Computed values

DFT (PBEsol) gives Ba2PBr (R-3m) a mean electron mass of 0.45 electron masses. PBEsol+DMFT predicts that Pt4CoAl5 (P4/mmm) (+4.5% shear strain between [001] and [100]) has a largest lasting moment of a d shell in the paramagnet of 0.395 μB, a largest instantaneous moment of a d shell of 1.348 μB and a mass enhancement of the quasiparticles of 1.300. r2SCAN+D3(BJ) gives C14H8Hg2I4S6 (P-1) (remark: doubtful) a hole mass (harmonic mean over directions) of 2.043 m_e. GFN1-xTB (tight binding) gives zirconium triselenide (P21/m) (remark: doubtful: it relaxed to a cell whose proportions differ from the given one's by over 8%) a volume of 22.0 Å³ per atom. Experiment gives it a volume of 23.89 Å³/atom (diffraction). DFT (PBEsol) gives CrPt2Ga (P4/mmm) an energy of formation of -0.38 eV per atom. mBJ predicts that Nb2SbO7F (Cmmm) (remark: doubtful) has a hole mass (harmonic mean over directions) of 2.946 m_e. DFT (r2SCAN) predicts that Hf5Ge3 (P63/mcm) (at 8 GPa) has a volume of 17.9 Å³ per atom. PET-OMat-S (machine-learned potential) predicts that MoRu2 (C2/m) (+3% uniaxial strain along [100], other dimensions held) has an energy relative to the unstrained cell of 16.11 meV/atom and a uniaxial stress, positive in tension of 11.44 GPa. DFT (PBEsol) gives cesium manganese triiodide (Pm-3m) a volume of 36.9 Å³ per atom. In the lab, CsMnI3 (P63/mmc) shows a volume of 40.42 Å³/atom (diffraction). HSE06+D3 gives C3H5N9 (P-1) (+3% biaxial strain in the (001) plane) a computed band gap of 4.67 eV. DFT (PBEsol) gives CoNi2Cu2 (P-3m1) an energy of formation of 0.02 eV per atom. hybrid DFT (HSE06) gives Zr2SnS3Se3 (P3m1) a computed smallest direct gap of 1.729 eV.